Computed values

As measured, SnFe3 (P63/mmc) has a net moment of 1.7 μB/atom (at 2 K, by SQUID magnetometry, on a single crystal). Within r²SCAN, hexagonal SnFe3 [P63/mmc] is found to have a net spin moment of 1.89 μ_B/atom.

Within r²SCAN, orthorhombic Nb5B6 [Cmmm] ((001) biaxial strain, ε = -1%) is found to have a density of electronic states g(E) within roughly 0.4 eV on either side of the Fermi level of 0.268 states/eV per atom, a strain energy of 4.126 meV/atom and a mean biaxial stress (tension positive) of -6.075 GPa.

Within r2SCAN+SOC, trigonal VHfS2Se2 [P-3m1] (keeping the HfTaS2Se2 lattice) is found to have a net spin moment of 0.18 μ_B/atom.

cubic GaV2S4 [Fd-3m] was studied in PBEsol+SOC (remark: not the ground state; doubtful: the average over energy may be far from the value at the Fermi level itself, and can even change the other way), where its density of electronic states g(E) within roughly 0.4 eV on either side of the Fermi level equals 0.695 states/eV per atom.

Within HSE, AuCuSb [F-43m] is found to have a density of electronic states g(E) within roughly 0.2 eV on either side of the Fermi level of 0.279 states/eV per atom and an average Fermi velocity of 11.73 10⁵ m/s.

Bi2In2Sb2S9 [C2/m] was studied in r2SCAN+D3(BJ), where its hole effective mass (harmonic mean over directions) equals 0.647 m0.

Within GGA-PBEsol, rhombohedral Pd2Ir7La3 [R-3m] is found to have an incompressibility of 202 GPa.

Within r2SCAN+rVV10, ZrTa2SnSe8 [P2/m] is found to have a shortest center-to-vertex distance in the Zr coordination polyhedron of 2.676 Å and a longest Zr–X distance (X = first-shell neighbor) of 2.688 Å.

When HgS (phase not stated) is measured, the bulk modulus is 68.6 GPa. Within r²SCAN, rocksalt HgS is found to have an incompressibility of 77 GPa.

rhombohedral ordered Mg0.5Zn0.5Al2Se4 [R3m] was studied in MACE-MPA-0 (machine-learned potential) (remark: without LO-TO splitting), where its highest optical phonon frequency at Γ equals 339 cm-1.

orthorhombic AgCuCo6 [Pmm2] was studied in MS-B86bl, where its net spin moment equals 1.37 μ_B/atom.

Within PET-MAD-S 1.6 (machine-learned potential), rhombohedral ordered Hg0.5Cd0.5S0.5Te0.5 [R3m] is found to have a formation energy from the elements of -0.41 eV atom⁻¹.

Within PET-MAD-S 1.6 (machine-learned potential), triclinic Hg2SnGeBi3P [P1] is found to have a formation energy from the elements of 0.13 eV atom⁻¹.

Measurements on LuPO4 (I41/amd) find a band gap of 8.27 eV (approximate value). tetragonal LuPO4 [P4/nbm] was studied in mTASK, where its theoretical smallest direct gap equals 7.344 eV.

trigonal RhBaO6I [P312] (pressurized to 15 GPa) was studied in DFT-LDA, where its theoretical smallest direct gap equals 2.138 eV.

Cs2Cu2HfTe4 [C222] was studied in HSE, where its formation energy from the elements equals -0.86 eV atom⁻¹.

Within GGA-PBEsol, YFe2Ge2 [I4/mmm] (+0.75% biaxial strain in the (001) plane) is found to have a cell volume per atom of 15.6 Å^3/atom.

Within HSE, hexagonal YB2 [P6/mmm] (keeping the NpB2 lattice) is found to have a density of electronic states g(E) within roughly 0.4 eV on either side of the Fermi level of 0.264 states/eV per atom.

Experiment gives unstrained UO3 (P21) a band gap of 2.17 eV (experimental value quoted from Idriss). η-UO3 (under +3.6% shear between [100] and [010]) was studied in r²SCAN, where its theoretical smallest direct gap equals 2.302 eV.

Within r²SCAN, orthorhombic Y2S3 [Fddd] ((001) biaxial strain, ε = -1%) is found to have a longest Y–X distance (X = first-shell neighbor) of 2.760 Å and an ε⊥ (normal to the (001) plane) of 0.577 %.

Within GGA-PBEsol, orthorhombic Sn2Au5Pd3Sr4Ge6 [Fmm2] is found to have a density of electronic states g(E) within roughly 0.4 eV on either side of the Fermi level of 0.434 states/eV per atom.

Within r²SCAN, tetragonal GaCo4Sc5 [P4/mmm] (uniaxial strain ε = +1.6% along [100]) is found to have a density of electronic states g(E) within roughly 0.2 eV on either side of the Fermi level of 0.378 states/eV per atom, a spin polarisation near the Fermi level of 16.19 % and a largest atomic spin magnetic moment of 1.183 μB.

Within r²SCAN, monoclinic NbLa2KO6 [C2/m] is found to have a lattice parameter a of 12.76 Å, a lattice parameter b of 5.784 Å, a c lattice constant of 8.892 Å, a mass per unit volume of 5.329 g/cm3, a mean NN distance of 2.131 Å and a β (conventional cell) of 106.1 deg.

ScNbO4 [Cmmm] (-0.8% uniaxial strain along [100]) was studied in G0W0+BSE, where its lowest direct exciton binding energy equals 0.589 eV and its refractive index at 589 nm including excitonic effects equals 2.377.